DFT results

We ran DFT (r2SCAN) on orthorhombic InNaK2Sb2 (space group Cmce) and found that its rigidity modulus is 13 GPa and its elastic modulus is 32 GPa. We ran hybrid DFT (HSE06) on orthorhombic W3Y2O12 (space group Pbcn) and found that its V/N is 21.2 Å3/atom. When rhombohedral BiSc2Se (space group R-3m) is calculated with vdW-DF-cx, the crystal density is 6.86 g/cm3, the energy above the lowest-energy combination of other phases is 39 meV per atom and the DOS at the Fermi level is 0.53 per eV per atom. We ran DD-r2SCANH with spin-orbit coupling on monoclinic AlCdAgTe3 (space group Cm) and found that its computed band-gap energy is 1.51 eV. When orthorhombic Ti4BaO9 (space group Pmmn) is calculated with DFT (r2SCAN), the high-frequency dielectric constant ε∞ (r2SCAN) is 5.21. We ran DFT (r2SCAN) on CeS (space group Fm-3m) and found that its incompressibility is 75 GPa. In the lab, it shows a bulk modulus of 82 GPa. When La2MgMnO6 (space group P21/c) (gap: HSE06, wavelength: 193, thickness: 500) is calculated with r2SCAN+U with independent particles and HSE06's gap, the spread in the absorption edge across light polarizations is 0.10 eV, the α at λ = 193 nm is 41.79 per μm, the photovoltaic efficiency limit for an absorber thickness of 500 nm is 0.0 %, the electronic contribution to the relative permittivity at the independent-particle level is 4.79 and the Abbe number Vd is 24.5. We ran r2SCAN+U on Cu3TiO4 (space group P2/m) and found that its rigidity modulus is 41 GPa and its elastic modulus is 113 GPa. When cubic Zn3CdSe4 (space group P-43m) is calculated with DFT (r2SCAN), the lattice contribution to the thermal conductivity at 300 K, maximized over direction (Boltzmann equation, r2SCAN functional) is 8.30 W/(m·K) and the r2SCAN gain in phonon thermal conductivity at 300 K with all elements monoisotopic is 2.7 %. We ran DFT (r2SCAN) on tetragonal MnMo2B2 (space group P4/mbm) and found that its formation energy from the elements is -0.50 eV per atom. When olivine-type Mn2SiS4 is calculated with DFT (r2SCAN), the TDDFT absorption depth at 30.4 nm is 94.5 nm, the TDDFT absorption depth at 58.4 nm is 16.4 nm, the TDDFT reflectance at 30.4 nm is 0.22 % and the TDDFT reflectance at 58.4 nm is 11.1 %. When orthorhombic AlKSb4 (space group Pnma) is calculated with Boltzmann equation in r2SCAN+rVV10, the relative coherence contribution to the lattice thermal conductivity at 300 K (BTE, r2SCAN) is 4.88 %, the ratio of maximum to minimum directional lattice thermal conductivity at 300 K from the Boltzmann transport equation with the r2SCAN functional is 4.17, the lowest principal lattice thermal conductivity at 300 K from the phonon Boltzmann equation with r2SCAN force constants is 0.79 W/(m·K), the average frequency-normalised phonon linewidth at 300 K (Boltzmann transport, r2SCAN) is 1.42 % and the direction-averaged lattice thermal conductivity κL at 300 K from dispersion-corrected r2SCAN is 1.6 W/(m·K).